Na2CrGeO5 (P21212, #18) by r2SCAN -> net spin moment 0.2 μB per atom
FeCoPdCu (Pmmm, #47), -1.5% biaxial strain in the (001) plane by PBEsol -> net spin moment 1.2 μB per atom
B20 manganese monosilicide by LDA -> net spin moment 0.3 μB per atom [lab value: saturation moment per atom = 0.2 μB (cubic B20, single crystal, SQUID magnetometry)]
CrSBr, sheet, +1.2% uniaxial strain in its plane, at right angles to a shortest lattice vector by PBEsol+U -> net spin moment 1.0 μB per atom
Cr2HfZrN4 (Cmmm, #65) by SCAN -> net spin moment 0.7 μB per atom
Mg3MnZn2O6 (P3m1) by HSE03 (remark: not the ground state) -> net spin moment 0.4 μB per atom
Fe3Co2Mn (P-3m1), +1.5% biaxial strain in the (0001) plane, other dimensions held by PBEsol -> net spin moment 2.1 μB per atom
LiNi2F6 (P42nm, #102) by PBE+U -> net spin moment 0.6 μB per atom
FeIr3PtNi3 (P-4m2) by PBE -> net spin moment 0.4 μB per atom
MnFeSb (P4/nmm, #129), on the lattice of MnFeAs by PBE -> net spin moment 0.0 μB per atom
CsMoMn3O9 (P-6c2) by r2SCAN -> net spin moment 0.7 μB per atom
rhombohedral perovskite praseodymium aluminate by PBEsol -> net spin moment 0.4 μB per atom
MgZn4CuO6 (P3m1) by r2SCAN -> net spin moment 0.1 μB per atom
Mn2PdZn (P4/mmm, #123), on the lattice of Mn2AuZn by LDA (VWN) -> net spin moment 2.0 μB per atom
Fe2AsI, 2D sheet by PW91 -> net spin moment 1.2 μB per atom
hcp cobalt (P63/mmc, #194), -1% uniaxial strain along [0001] by PBEsol -> net spin moment 1.6 μB per atom [lab value: unstrained Co (P63/mmc): saturation moment per atom = 1.72 μB (single crystal, Magnetization curves down to 2.4 K)]
Fe3Al (Fm-3m) by PBE -> net spin moment 1.5 μB per atom [lab value: saturation moment per atom = 1.3 μB]
Li2NiAlO4 (C2/m, #12), +1.5% biaxial strain in the (001) plane by optB88-vdW -> net spin moment 0.1 μB per atom
Mg3MnO4 (C2/m, #12), +0.75% uniaxial strain along [001] by PBEsol -> net spin moment 0.0 μB per atom
Ca3MnReSe7 (I4mm, #107) by revPBE -> net spin moment 0.3 μB per atom
BiTiAl2O6 (R3, #146) by PBE -> net spin moment 0.1 μB per atom
Li2MgFeF7 (Ima2, #46) by PBE+U -> net spin moment 0.5 μB per atom
VNbS4, 2D sheet by HSEsol -> net spin moment 0.3 μB per atom
MnFePd6 (Fm-3m, #225) by r2SCAN -> net spin moment 1.2 μB per atom
CaCoP2O7 (P-1, #2) by PBE+U -> net spin moment 0.0 μB per atom
CaFe3V4O12 (C2/m, #12) by r2SCAN -> net spin moment 0.2 μB per atom
Co3Pt2Cu3 (P4mm, #99), -3% biaxial strain in the (001) plane by LDA -> net spin moment 0.7 μB per atom
Co2Ni (P-3m1, #164) by rSCAN -> net spin moment 1.4 μB per atom
InVSe4 (P21/c, #14), spins ferromagnetic by r2SCAN -> net spin moment 0.3 μB per atom
MoV3O8 (C2/m, #12), +1.5% biaxial strain in the (001) plane by HSE06 -> net spin moment 0.4 μB per atom
FeAl (Pm-3m), +0.8% biaxial strain in the (001) plane by PBE -> net spin moment 0.4 μB per atom
WVS2Te2 (P3m1, #156), +4.5% biaxial strain in the (0001) plane, other dimensions held by PBE+D3(BJ) -> net spin moment 0.1 μB per atom